Computed values

## ordered AlSe₀.₅S₀.₅ (P-6m2), -3.6% biaxial strain in the (0001) plane, other dimensions held
HSE06@PBE results
theoretical energy gap: 2.07 eV

## SnPt₃SSe₇ (P3m1), +2.4% biaxial strain in the (0001) plane, other dimensions held
GGA-PBE results
theoretical energy gap: 0.00 eV

## willemite-II Si₃N₄, +2% biaxial strain in the (001) plane
r²SCAN results
theoretical energy gap: 4.52 eV
measured: unstrained Si3N4 (amorphous): band gap 5.0 eV (298 K)

## Cu₂InGaO₄ (P-3m1), +2.25% shear strain between [1-100] and [0001]
r²SCAN results
theoretical energy gap: 0.75 eV

## GaBP₂ (P3m1), +1% uniaxial strain along [0001]
WC results
theoretical energy gap: 0.23 eV

## Ga₄Al₂P₃As₃ (Pm)
SCAN results
theoretical energy gap: 1.52 eV

## ordered In₀.₅Al₀.₅P (P-4m2)
revPBE+D3(BJ) results
theoretical energy gap: 1.66 eV
measured: In0.5Al0.5P (zincblende random alloy, F-43m): smallest direct gap 2.6 eV (film, low-temperature optical absorption)

## Ga₄Te₂SeS, two-dimensional structure
PBE0@PBE results
theoretical energy gap: 2.43 eV

## AuInO₂ (P6₃/mmc), -2.4% uniaxial strain along [11-20]
GGA-PBEsol results
theoretical energy gap: 0.00 eV

## Lu₃TaO₇ (C222₁)
r²SCAN results
theoretical energy gap: 3.75 eV

## SrSi6N8 (Imm2)
mBJ results
theoretical energy gap: 4.45 eV
measured: band gap 3.6 eV (powder, diffuse reflectance edge)

## ZrVW (Imma), -1.2% biaxial strain in the (010) plane
GGA-PBE results
theoretical energy gap: 0.00 eV

## ordered Hf₀.₅Ti₀.₅O₂ (I-4m2), +1% biaxial strain in the (001) plane
GW (G₀W₀@PBE) results
theoretical energy gap: 3.87 eV
measured: Hf0.5Ti0.5O2 (orthorhombic, Pbcn): optical gap 3.42 eV (film, annealed, indirect allowed transition, XPS Hf:Ti 0.38:0.62, optical absorption)

## ZnO, two-dimensional structure
GGA-PBE results
theoretical energy gap: 0.94 eV

## tetragonal PbTiO3 (P4mm)
GW (G₀W₀@LDA) results
theoretical energy gap: 3.53 eV

## ordered W₀.₅Mo₀.₅Si₂ (P2), +1.6% biaxial strain in the (010) plane, other dimensions held
GGA-PBE results
theoretical energy gap: 0.00 eV